We ran MACE-MPA-0 (machine-learned potential) on Mn2PdNiSb2 (space group R3m, rhombohedral) and found that its volume is 18.7 Å³/atom. When ZrNiCuIn (space group F-43m, cubic) is calculated with PET-OMat-S (machine-learned potential), the lowest optical phonon at the zone centre (negative if imaginary) is 121.5 cm⁻¹. When C49 titanium disilicide (space group Cmcm, orthorhombic) is calculated with PBEsol+DMFT, the largest lasting moment of a d shell in the paramagnet is 0.026 μB, the largest instantaneous moment of a d shell is 1.633 μB and the mass enhancement of the quasiparticles is 1.100. We ran PBEsol on NbIr2Al6 (space group Fmmm, orthorhombic) and found that its density is 8.058 g/cm³, its mean distance to the nearest neighbour is 2.609 Å, its lattice constant a is 4.546 Å, its lattice constant b is 8.439 Å, its lattice constant c is 13.73 Å and its mean distance from the Ir site to its 14 nearest neighbours is 2.840 Å. We ran PBEsol on La2NiAl4Ge2 (space group I4/mmm, tetragonal) (-1.2% equibiaxial strain in (100)) and found that its density of states within about 0.2 eV of the Fermi level is 0.498 states/eV per atom, its energy relative to the unstrained cell is 3.231 meV/atom and its mean in-plane stress, positive in tension is -2.253 GPa. When Fe6GaGe (space group P4/mmm, tetragonal) is calculated with MACE-MPA-0 (machine-learned potential), the formation energy is -0.09 eV/atom. When Zr2Mn6B (space group Fm-3m, cubic) (magnetic moments in a 120° arrangement) is calculated with WC, the magnetic moment is 0.00 μB/atom. We ran HSE06+D3 on CH7N7O4 (space group Pc, monoclinic) (+0.75% equibiaxial strain in (001)) and found that its volume is 9.2 Å³/atom. In experiments on unstrained CH7N7O4 (Pc), the volume is 9.59 Å³/atom (293 K, diffraction). When Ti3Cr2 (space group R-3m, rhombohedral) is calculated with r2SCAN+rVV10, the density of states within about 0.2 eV of the Fermi level is 0.775 states/eV per atom. We ran HSE06 on Ga2ScAl3N4P2 (space group Cm, monoclinic) (+2% equibiaxial strain in (001)) and found that its computed band gap is 0.80 eV. When Y4SnPTe2 (space group P2/m, monoclinic) (ordered P2/m structure with 46% unlike-atom pairs) is calculated with PBEsol, the volume is 26.9 Å³/atom. When LaLuAl2O6 (space group P4/mmm, tetragonal) is calculated with r2SCAN, the density is 7.471 g/cm³, the mean distance to the nearest neighbour is 2.001 Å, the lattice constant a is 3.722 Å, the lattice constant c is 7.441 Å and the mean distance from the Lu site to its 12 nearest neighbours is 2.600 Å. When Ca3Ga3Sn2VO14 (space group P321) is calculated with PBEsol (remark: doubtful), the hole mass (harmonic mean over directions) is 1.420 m_e. When RuCo4NiAl2 (space group R-3m, rhombohedral) is calculated with PBEsol+DMFT, the largest lasting moment of a d shell in the paramagnet is 0.853 μB, the largest instantaneous moment of a d shell is 1.605 μB and the mass enhancement of the quasiparticles is 2.438. We ran rev-vdW-DF2 on Hf2Zr2NbN5 (space group R-3m) (remark: doubtful: it includes the strain energy of another functional's geometry) and found that its formation energy is -1.91 eV/atom. When ordered W0.5Mo0.5O3 (space group P3m1, trigonal) (ordered P3m1 structure with 67% unlike-atom pairs) is calculated with optB88-vdW (remark: doubtful: it includes the strain energy of another functional's geometry), the energy relative to the R3m order is -0.189 meV/atom. We ran BEEF-vdW on CoAg2Cu (space group P4/mmm, tetragonal) (remark: without LO-TO splitting) and found that its highest zone-center phonon is 196 cm-1. We ran PET-OMat-S (machine-learned potential) on Sr2TiNbO6 (space group Fm-3m) and found that its shear modulus (Hill average) is 88.58 GPa, its Young's modulus (Hill average) is 225.7 GPa, its elastic constant C11 is 316.1 GPa, its elastic constant C12 is 91.18 GPa, its elastic constant C44 is 75.46 GPa and its Poisson's ratio (Hill average) is 0.274. When grattarolaite (Fe3PO7) is calculated with r2SCAN (remark: not the ground state), the volume is 11.7 Å³/atom. Measurements on Fe3PO7 (R3m) find a volume of 11.54 Å³/atom (diffraction). We ran optB88-vdW on WPt4SSe9 (space group P3m1) and found that its density of states within about 0.4 eV of the Fermi level is 0.254 states/eV per atom. We ran r2SCAN+rVV10 on RbPb2F5 (space group I4/mmm, tetragonal) and found that its elastic Debye temperature is 219.4 K. We ran HSE06 on Be2BO3H (space group R-3c) (-3% biaxial strain in the (0001) plane) and found that its lattice constant a is 4.302 Å, its lattice constant c is 24.07 Å, its density is 2.010 g/cm³, its mean distance to the nearest neighbour is 1.396 Å, its shortest distance from Be to its first shell of neighbours is 1.456 Å and its longest distance from Be to its first shell of neighbours is 1.577 Å. When SrTeF6 (space group C2/m, monoclinic) is calculated with HSE06, the computed band gap is 5.67 eV. When CuMnS2 (space group P6_3/mmc, hexagonal) is calculated with PBEsol, the magnetic moment is 0.52 μB/atom.